Simulation summary

formula, symmetry, system, measured, method, remark, result
ZrV4W, F-43m, -, -, r²SCAN, -, lowest zone-center optical phonon frequency (negative if imaginary) 149.0 cm⁻¹
BaAuSi, Pmma, -, -, PBEsol, -, shear modulus (VRH average) 25.71 GPa; VRH-averaged elastic modulus E 67.29 GPa; direction-averaged Drude plasma frequency 3.812 eV; orientation-averaged ρλ product 22.19 10⁻¹⁶ Ω m²; νH 0.309; isotropic aggregate VP 3.480 km s⁻¹
trigonal BaSi2, P-3m1, -0.75% biaxial strain in the (0001) plane, -, PBEsol, -, in-plane ρλ product 19.45 10⁻¹⁶ Ω m²; out-of-plane (c-axis) ρλ product 25.57 10⁻¹⁶ Ω m²; E_strained − E_unstrained 1.171 meV per atom; average in-plane stress (tensile positive) -1.047 GPa
Sr2AgGa3, Pmm2, -, -, mBEEF, -, theoretical energy gap 0.00 eV
Ga5P4Sb, Imm2, -, -, LDA, -, ΔEf -0.34 eV per atom
CaMg5As4, P-3m1, (10-10) plane strained biaxially by -4.5%, -, HSE12, without LO-TO splitting, highest optical phonon frequency at Γ 314 cm⁻¹
SrCaSb, I4/mmm, at 4 GPa, -, BEEF-vdW, -, volume 31.9 Å3/atom
Hf3Co4Zn, R-3m, -, -, HSE06, doubtful, volume 15.6 Å3/atom
YZrAs, P4/nmm, -, -, optB86b-vdW, -, volume 22.0 Å3/atom
cubic CaNbO3, -, -, -, PBEsol, -, density of states within about 0.2 eV of the Fermi energy 0.235 states/eV per atom; shear modulus (VRH average) 65.78 GPa; VRH-averaged elastic modulus E 177.2 GPa; elastic stiffness coefficient c11 391.2 GPa; elastic stiffness coefficient c12 93.11 GPa; elastic stiffness coefficient c44 35.27 GPa
Mg2Zn2S3Te, Cmmm, -, -, MS-PBEl, -, volume 19.1 Å3/atom
TlRbBi2S4, C2, -, -, DSH, -, theoretical energy gap 2.04 eV
S, P3221, -, S (Fddd): refractive index = 2.038 (native sulphur), HSE06+BSE, -, binding energy Eb of the lowest-energy direct exciton 0.756 eV; spectral position of the lowest-energy bright exciton 3.090 eV; BSE refractive index at 589 nm 2.549
WGeSi, Cmmm, -, -, HISS+SOC, -, volume 14.0 Å3/atom
AgBi3O6, P2/m, -, -, MACE-MPA-0 (machine-learned potential), -, shear modulus (VRH average) 23.86 GPa; VRH-averaged elastic modulus E 65.14 GPa; νH 0.365; isotropic aggregate VP 3.607 km s⁻¹; isotropic aggregate VS 1.663 km s⁻¹; Debye temperature ΘD from the average sound velocity 221.4 K
Hg5SeTe4, I-4m2, on the lattice of Cd5SeTe4, -, r²SCAN, -, ⟨dNN⟩ 2.791 Å; mean Hg-site bond distance (CN = 4) 2.804 Å
CoInSb, F-43m, -, -, MACE-MPA-0 (machine-learned potential), -, ΔEf -0.05 eV per atom
AlGaSSe2, R3m, -, -, PET-OMat-S+D3(BJ) (machine-learned potential), -, incompressibility 42 GPa
NbNi2Mg, P4/mmm, -, -, SevenNet-0 (machine-learned potential), -, elastic stiffness coefficient c44 47.55 GPa; νH 0.394; isotropic aggregate VP 5.710 km s⁻¹; isotropic aggregate VS 2.387 km s⁻¹; Debye temperature ΘD from the average sound velocity 326.4 K
C38-type MnAlGe, -, (110) plane strained biaxially by +1%, -, r²SCAN, -, lowest zone-center optical phonon frequency (negative if imaginary) 119.9 cm⁻¹
Sc2TiGaC, P4/mmm, -, -, BEEF-vdW, -, lowest zone-center optical phonon frequency (negative if imaginary) 120.6 cm⁻¹
BaInGe, P3m1, -, -, r²SCAN, -, in-plane ρλ product 25.20 10⁻¹⁶ Ω m²; out-of-plane (c-axis) ρλ product 25.88 10⁻¹⁶ Ω m²
BiGaS3, P21/m, -, -, r2SCAN+rVV10, doubtful: it includes the strain energy of another functional's geometry, ΔEf -0.63 eV per atom
NaTbO2, I41/amd, -, -, r2SCAN+SOC, -, magnetization M 1.49 μ_B/atom
PtAl4, I4/mmm, -, -, r²SCAN, -, elastic stiffness coefficient c33 250.4 GPa; elastic stiffness coefficient c44 55.32 GPa; νH 0.260; isotropic aggregate VP 5.708 km s⁻¹; isotropic aggregate VS 3.250 km s⁻¹; Debye temperature ΘD from the average sound velocity 432.5 K
Ba2BiNbO6, C2/m, -, "Ba2BiNbO6 (double perovskite, R-3): band gap = 2.8 eV (film, 300 K, UV-vis-NIR absorption)", AM05, -, theoretical energy gap 1.99 eV
Fr6H2BrCl3, Cm, -, -, HSE06, -, me* 0.43 m0
hexagonal NbSi2, -, -, -, r²SCAN, -, density of states within about 0.2 eV of the Fermi energy 0.352 states/eV per atom
MgCdSSe, P3m1, -, -, PBEsol, -, "lowest zone-center optical phonon frequency (negative if imaginary) 56.67 cm⁻¹; mean phonon thermal conductivity κph at a temperature of 300 K 8.325 W m⁻¹ K⁻¹; κph(300 K) perpendicular to the c axis 9.261 W m⁻¹ K⁻¹; κL along the c axis at 300 K 6.451 W m⁻¹ K⁻¹; κl,avg (300 K, no isotope scattering) 8.569 W m⁻¹ K⁻¹"
LaZnSbN, R3m, -, -, BLYP, -, volume 24.8 Å3/atom
Mg3Zn2Se5, I-4m2, +1% uniaxial strain parallel to [110], -, HISS, -, theoretical energy gap 3.41 eV
PbB2GeO6, R-3, -, -, vdW-DF2, without LO-TO splitting, highest optical phonon frequency at Γ 1120 cm⁻¹